Calculations on Sc$_4$BiSe$_3$ (space group Pmmm, orthorhombic) with DFT-PBEsol yield a formation energy of -1.40 eV/atom.
Calculations on Ti4W5 (space group I4/mmm) (+1.2% uniaxial strain along [100]) with DFT-HSE06 yield a volume of 16.2 Å³/atom.
With DFT-HSE06, we obtain for Sr$_2$CdH$_6$ (space group P-3m1, trigonal) (remark: doubtful: it includes the strain energy of another functional's geometry) a formation energy of -0.31 eV/atom.
With DFT-HSE06, we obtain for Cs2UO4 (space group Cmmm) a longest distance from Cs to its first shell of neighbours of 3.082 Å.
With PET-OMAD-S (machine-learned potential), we obtain for MoAs$_2$ (space group C2/m, monoclinic) (+3.6% biaxial strain in the (001) plane, other dimensions held) an energy relative to the unstrained cell of 38.34 meV/atom and a mean in-plane stress, positive in tension of 9.380 GPa.
With optB88-vdW, we obtain for NbZrW$_2$C$_4$ (space group P2/m, monoclinic) a density of states within about 0.2 eV of the Fermi level of 0.360 states/eV per atom.
With DFT-r2SCAN, we obtain for Mo$_2$GaC (space group C2/m, monoclinic) a calculated band gap of 0.00 eV. In experiments on Mo2GaC (MAX phase, P63/mmc), the band gap is 0 eV (a metal, no gap).
With vdW-DF2, we obtain for InHO (space group P-1, triclinic) a shear modulus (Hill average) of 9.58 GPa, a Young's modulus (Hill average) of 25.24 GPa and a Poisson's ratio (Hill average) of 0.318.
Calculations on La$_2$Sc$_4$Sb$_2$S (space group Cm, monoclinic) (on the lattice of La2Sc4As2S) with DFT (LDA) yield a density of states within about 0.2 eV of the Fermi level of 0.944 states/eV per atom.
With HSE06+D3, we obtain for CuNCO (space group Cmcm, orthorhombic) (at 8 GPa) a calculated smallest direct gap of 3.039 eV and a hole mass (harmonic mean over directions) of 1.031 m_e.
Calculations on C$_{18}$H$_{18}$Br$_2$N$_2$O$_2$ (space group P-1, triclinic) (at 2 GPa) with mTASK yield a hole mass (harmonic mean over directions) of 2.321 m_e.
Calculations on FeCo$_2$Ga (space group P4/mmm, tetragonal) with DFT (LDA) yield a volume of 10.9 Å³/atom. In the lab, FeCo2Ga (Fm-3m) shows a volume of 11.80 Å³/atom (diffraction).
Calculations on Mn$_2$RuSn (space group F-43m, cubic) (spins up-down-up-down) with DFT-PBEsol yield a calculated band gap of 0.00 eV.
Calculations on TiAlO3 (space group Pnma) (+3% uniaxial strain along [010], other dimensions held) with PBEsol+DMFT yield a largest lasting moment of a d shell in the paramagnet of 0.970 μB and a largest instantaneous moment of a d shell of 1.314 μB.
With DFT-r2SCAN, we obtain for CsBrF$_2$ (space group R-3m, rhombohedral) a volume of 31.0 Å³/atom.
Calculations on MgRh$_6$Pt (space group C2/m, monoclinic) with DFT (LDA) (remark: doubtful: the average over energy may be far from the value at the Fermi level itself, and can even change the other way) yield a density of states within about 0.2 eV of the Fermi level of 1.196 states/eV per atom.